First-principles data

At the HSE level, the (100) facet of Na$_{2}$CdGeO$_{4}$ (I$\bar{4}$) (12.8 Å thick film) shows a valence band maximum below the vacuum level of 6.94 eV.

According to r²SCAN, V$_{Co}$[0] (14-fold site) in MnCo$_{3}$Ga$_{2}$ (Cmmm) (calculated in a cell of 24 atoms) has an average outward relaxation of the first-neighbor shell around the defect of -0.002 Å and a maximum host-atom displacement Δr$_{max}$ of 0.040 Å.

At the PET-OMat-S (machine-learned potential) level, Hf$_{2}$Ti$_{4}$PdSb (Pm) shows a mean atomic volume of 18.3 Å³ per atom.

According to GGA-PBEsol, a (100) film of Co2N (about 8 Å thick, with Zn for the outermost Co) has an average nearest-neighbor distance of 1.913 Å, a z$_{max}$ − z$_{min}$ of the atomic positions of 8.063 Å and a nearest-neighbor distance between a substituted site and the rest of the film of 2.174 Å.

At the r²SCAN level, the (100) facet of Au$_{3}$AgIn$_{5}$ (I$\bar{4}$m2) (6.9 Å thick film) shows an average nearest-neighbor distance of 2.788 Å, a film thickness measured between the outermost atomic centers of 5.478 Å and a shortest interatomic distance of 2.725 Å.

According to GGA-PBEsol, V$_{Ti}$[0] (site 1 of 3) in HfTi$_{5}$Ga$_{6}$ (Immm) (36-atom simulation cell, with respect to the elemental phases) has a defect formation energy of 1.86 eV.

According to GGA-PBEsol, Rh substituting for Co in Hf3Co (Cmcm) (16.7% Rh) has a density of electronic states g(E) within roughly 0.4 eV on either side of the Fermi level of 1.139 states/eV per atom.

According to GGA-PBEsol, V$_{Al}$[0] in RuCoAl (F$\bar{4}$3m) (calculated in a cell of 24 atoms) has an average outward relaxation of the first-neighbor shell around the defect of -0.830 Å and a maximum host-atom displacement Δr$_{max}$ of 0.830 Å.

At the r2SCAN+SOC level, V$_{Al}$[0] in Ti$_{2}$RuAl$_{3}$ (P6$_{3}$/mmc) (calculated in a cell of 36 atoms) shows a density of electronic states g(E) within roughly 0.4 eV on either side of the Fermi level of 0.849 states/eV per atom.

At the HSE level, In$_{Pd}$ (11-fold site) in Pd$_{2}$Si (P31m) (1 out of 18) shows a density of electronic states g(E) within roughly 0.4 eV on either side of the Fermi level of 0.163 states/eV per atom.

According to r2SCAN+rVV10, P$_{Se}$ (5-fold site) in RbKFe$_{2}$Se$_{4}$ (C2) (1 out of 16) has a net μ$_{spin}$ per cell of 1 μB and a largest on-site spin moment of 3.388 μB.

At the GGA-PBEsol level, Ga substituting for Al (site 4 of 4) in Mo3Al8 (C2/m) (1 in 24) (remark: doubtful: the average over energy may be far from the value at the Fermi level itself, and can even change the other way) shows a density of electronic states g(E) within roughly 0.4 eV on either side of the Fermi level of 0.202 states/eV per atom.

At the GGA-PBEsol level, a neutral Si vacancy (next to 3 Co and 1 Ni) in HfCoNiSi3 (R3m) (24-atom cell, from the pure elements) shows a defect formation energy of 1.83 eV.

At the r2SCAN+D3(BJ) level, an ultrathin sheet of Sn$_{3}$S$_{4}$Se$_{2}$ (R3) (1L) shows a formation energy of -0.47 eV/atom.

According to HSE, the (100) facet of In$_{2}$Al$_{3}$P$_{2}$As$_{3}$ (C2) (13.6 Å thick film) has a valence band maximum below the vacuum level of 4.99 eV.

At the r²SCAN level, Zr$_{2}$MoB$_{6}$ (P6/mmm) shows a formation energy of -0.79 eV/atom.

At the HSE level, the (001) facet of Cs$_{2}$CaF$_{4}$ (I4/mmm) (7.4 Å thick film) shows a computed VBM–CBM gap of 6.81 eV.

According to PET-MAD-S 1.6 (machine-learned potential), Hf$_{Ta}$ (4-fold site) in Ta$_{5}$B$_{2}$Ge (Fmmm) (1 out of 20) has a ΔE$_{sub}$ of 0.68 eV.

According to MVS, Fe$_{3}$Si (P6$_{3}$/mmc) has a density of electronic states g(E) within roughly 0.4 eV on either side of the Fermi level of 0.640 states/eV per atom, a spin polarisation of the electronic states near the Fermi level of -41.65 % and a largest on-site spin moment of 2.472 μB. When Fe3Si (Fm-3m) is measured, the ordered moment is 2.2 μB (for Fe).

According to r2SCAN+rVV10, Sb$_{Sn}$ in SnPtSe$_{4}$ (P$\bar{3}$m1) (1 out of 4) has a density of electronic states g(E) within roughly 0.4 eV on either side of the Fermi level of 0.168 states/eV per atom.

At the vdW-DF level, a slab model of the (100) surface of Ir$_{4}$Al (~9 Å slab cut parallel to {310} of the cubic parent structure, with Cu occupying the outermost Ir sites) shows a workfunction of 4.54 eV.

At the optB88-vdW level, Sc$_{4}$RhPd$_{2}$Ag (R$\bar{3}$m) (remark: doubtful: it includes the strain energy of another functional's geometry) shows a formation energy of -0.83 eV/atom.

At the r²SCAN level, Au$_{Zn}$ in antiperovskite Fe$_{3}$ZnC (1 out of 8) shows a cell length a of 3.827 Å, an average distance from the impurity site to the 12 nearest atoms of 2.748 Å and a per-atom volume change ΔV/V$_{0}$ of 0.731 %.

At the GGA-PBEsol level, the (010) facet of BaMnF$_{4}$ (Cmc2$_{1}$) (15.1 Å thick film) (remark: not the ground state) shows a largest on-site spin moment of 4.271 μB.

At the HSE level, the (001) facet of AlSiP$_{3}$ (Pnma) (12.1 Å thick film) shows an E$_{vac}$ − E$_{CBM}$ of 4.50 eV.

At the SCAN level, a neutral Se vacancy (V$_{Se}$) in ordered PbS$_{0.25}$Se$_{0.25}$Te$_{0.5}$ (#166) (32-atom cell, from the pure elements) (remark: doubtful: it includes the strain energy of another functional's geometry) shows a defect formation energy of 2.48 eV.

At the GGA-PBEsol level, V$_{Si}$[0] in Sc$_{4}$SiTe$_{3}$ (P2/c) (32-atom simulation cell, with respect to the elemental phases) shows a defect formation energy of 3.03 eV.

According to HSE, the (100) orthorhombic NbAgSe3 surface (Cmcm, no. 63) (5.2 Å slab) (remark: doubtful: it includes the strain energy of another functional's geometry) has a specific surface energy of 0.91 J/m^2.

According to HSE03, Ag$_{Pd}$ (11-fold site) in BaPd$_{4}$B (Pnma) (1 out of 16) has a density of electronic states g(E) within roughly 0.4 eV on either side of the Fermi level of 0.255 states/eV per atom.

At the r²SCAN level, the (11$\bar{2}$0) facet of KPtO$_{6}$I (P312) (10.4 Å thick film) shows a valence band maximum below the vacuum level of 6.56 eV.

According to HSE, Fr2GeAs2 (C2/c) has a computed widest gap in the density of states around E$_{F}$ of 1.451 eV and a computed electronic gap between occupied and empty levels of 1.451 eV.

At the SCAN+rVV10 level, Tl$_{2}$HgSnS$_{4}$ (C2) shows an electron band mass of 0.46 m₀.